Simulation summary

DFT-HSE06 predicts that Mg2VO3 (space group Immm) has a theoretical largest eigenvalue gap in the neighborhood of the Fermi level of 3.274 eV, a theoretical ε(lowest unoccupied) − ε(highest occupied) of 3.274 eV and a maximum spin magnetic moment on a single atom of 2.338 Bohr magnetons.
evGW@r2SCAN predicts that CdZnS2 (space group P-4m2) has a theoretical largest eigenvalue gap in the neighborhood of the Fermi level of 2.680 eV and a theoretical ε(lowest unoccupied) − ε(highest occupied) of 2.680 eV.
mTASK gives RbK2Ag3Sb2 (space group R-3m) a theoretical largest eigenvalue gap in the neighborhood of the Fermi level of 2.129 eV and a theoretical ε(lowest unoccupied) − ε(highest occupied) of 2.129 eV.
DFT-r2SCAN predicts that Sn substituting for Ge in GeSi4 (space group I41/amd) (1 in 10) has a theoretical largest eigenvalue gap in the neighborhood of the Fermi level of 0.649 eV and a theoretical ε(lowest unoccupied) − ε(highest occupied) of 0.649 eV. Measurements on Si0.8Ge0.2 (alloy, amorphous) find an optical gap of 1.62 eV (film, hydrogenated (a-Si1-xGex:H), glow discharge).
DFT-HSE06 gives a zirconium dopant on a platinum site (site 1 of 3) in PtS (space group P42/m) (substitution level 1/16) a theoretical largest eigenvalue gap in the neighborhood of the Fermi level of 0.879 eV and a theoretical ε(lowest unoccupied) − ε(highest occupied) of 0.000 eV. As measured, undoped PtS (tetragonal, B17, P42/mmc) has an optical gap of 0.8 eV (polycrystal).
DFT-HSE06 predicts that neutral interstitial oxygen in BiYO2F2 (space group P-4m2) (calculated in a cell of 24 atoms) has a theoretical largest eigenvalue gap in the neighborhood of the Fermi level of 3.407 eV and a theoretical ε(lowest unoccupied) − ε(highest occupied) of 3.407 eV.
DFT-HSE06 predicts that a neutral antimony vacancy defect in ScSbO4 (space group P21/c) (calculated in a cell of 24 atoms) has a theoretical largest eigenvalue gap in the neighborhood of the Fermi level of 2.276 eV, a theoretical ε(lowest unoccupied) − ε(highest occupied) of 2.276 eV, a total magnetic moment per cell of 5 Bohr magnetons and a maximum spin magnetic moment on a single atom of 1.101 Bohr magnetons.
DFT-HSE06 gives a nickel dopant on a platinum site in pyrite PtN2 (substitution level 1/16) a theoretical largest eigenvalue gap in the neighborhood of the Fermi level of 1.190 eV and a theoretical ε(lowest unoccupied) − ε(highest occupied) of 1.190 eV.
DSH gives a niobium dopant on a vanadium site in VRbN2 (space group Fd-3m) (doped with 12.5% niobium) a theoretical largest eigenvalue gap in the neighborhood of the Fermi level of 1.610 eV and a theoretical ε(lowest unoccupied) − ε(highest occupied) of 1.610 eV.
DFT-PBEsol gives Ta substituting for Cu in ilmenite-type CuVO3 (space group R-3) (1 in 8) (remark: doubtful: the cell isn't fully relaxed) a theoretical largest eigenvalue gap in the neighborhood of the Fermi level of 0.273 eV and a theoretical ε(lowest unoccupied) − ε(highest occupied) of 0.000 eV.
DFT-HSE06 gives a bromine dopant on a selenium site in GaInAg2Se2Te2 (space group C2) (substitution level 1/8) a theoretical largest eigenvalue gap in the neighborhood of the Fermi level of 0.936 eV and a theoretical ε(lowest unoccupied) − ε(highest occupied) of 0.000 eV.
TASK predicts that a neutral Ba vacancy in Ba2PbB6O12 (space group R-3) (42-atom cell) (remark: doubtful) has a theoretical largest eigenvalue gap in the neighborhood of the Fermi level of 3.644 eV.
DFT-HSE06 gives Mg2ZnBN3 (space group P63/mmc) a theoretical largest eigenvalue gap in the neighborhood of the Fermi level of 2.104 eV and a theoretical ε(lowest unoccupied) − ε(highest occupied) of 2.104 eV.
HSEsol gives a zinc dopant on an aluminum site in AlVSc2O6 (space group R3) (substitution level 1/4) (remark: doubtful: the run may have ended in a false, metastable or unconverged electronic or spin state) a theoretical largest eigenvalue gap in the neighborhood of the Fermi level of 1.746 eV, a theoretical ε(lowest unoccupied) − ε(highest occupied) of 0.000 eV and a maximum spin magnetic moment on a single atom of 1.603 Bohr magnetons.
DFT-r2SCAN gives a rhodium dopant on a magnesium site in antifluorite Mg2Ge (space group Fm-3m) (doped with 6.25% rhodium) a theoretical largest eigenvalue gap in the neighborhood of the Fermi level of 0.324 eV and a theoretical ε(lowest unoccupied) − ε(highest occupied) of 0.000 eV. As measured, undoped Mg2Ge (CaF2 type, Fm-3m) has a band gap of 0.57 eV (indirect, optical).
DD-RSH-CAM gives a zirconium dopant on a tantalum site in rhombohedral double perovskite TaBiBa2O6 (substitution level 1/4) a theoretical largest eigenvalue gap in the neighborhood of the Fermi level of 3.220 eV and a theoretical ε(lowest unoccupied) − ε(highest occupied) of 0.000 eV. Experimentally, TaBiBa2O6 (R-3) has a band gap of 3.2 eV (film, 40 nm, optical absorption).
revPBE0 gives ilmenite SnZnO3 a theoretical largest eigenvalue gap in the neighborhood of the Fermi level of 4.111 eV and a theoretical ε(lowest unoccupied) − ε(highest occupied) of 4.111 eV. As measured, it has an optical gap of 3.7 eV (at an unstated temperature, by optical absorption).
DFT-HSE06 predicts that a neutral selenium antisite on the polonium site in Ba3Se2Po (space group P-3m1) (calculated in a cell of 24 atoms) has a theoretical largest eigenvalue gap in the neighborhood of the Fermi level of 2.291 eV and a theoretical ε(lowest unoccupied) − ε(highest occupied) of 2.291 eV.
RS-DDH+SOC gives a tantalum dopant on a silver site in AlAgO2 (space group Pna21) (substitution level 1/8) a theoretical largest eigenvalue gap in the neighborhood of the Fermi level of 1.371 eV and a theoretical ε(lowest unoccupied) − ε(highest occupied) of 1.371 eV. As measured, undoped AlAgO2 (Pna21) has a band gap of 2.83 eV.
rev-vdW-DF2 gives As substituting for Te (6-fold site) in Te4O9 (space group R-3) (1 in 8) a theoretical largest eigenvalue gap in the neighborhood of the Fermi level of 2.072 eV and a theoretical ε(lowest unoccupied) − ε(highest occupied) of 0.000 eV.
GW (G₀W₀@r2SCAN) predicts that a neutral O vacancy (site 3 of 4) in Ba2YB2O6Cl (space group P21/m) (48-atom cell) (remark: doubtful) has a theoretical largest eigenvalue gap in the neighborhood of the Fermi level of 3.922 eV.
DD-r2SCANH gives an antimony dopant on a phosphorus site (3-fold site) in BaP3 (space group C2/m) (substitution level 1/24) a theoretical largest eigenvalue gap in the neighborhood of the Fermi level of 1.297 eV and a theoretical ε(lowest unoccupied) − ε(highest occupied) of 1.297 eV.
DD-RSH-CAM predicts that SnHfGe2O8 (space group Pm) has a theoretical largest eigenvalue gap in the neighborhood of the Fermi level of 4.892 eV and a theoretical ε(lowest unoccupied) − ε(highest occupied) of 4.892 eV.
DFT-HSE06 predicts that an antimony dopant on a sulfur site (site 1 of 2) in GaPO2S2 (space group P1) (substitution level 1/12) has a theoretical largest eigenvalue gap in the neighborhood of the Fermi level of 1.713 eV, a theoretical ε(lowest unoccupied) − ε(highest occupied) of 1.713 eV, a total magnetic moment per cell of 1 Bohr magnetons and a maximum spin magnetic moment on a single atom of 0.333 Bohr magnetons.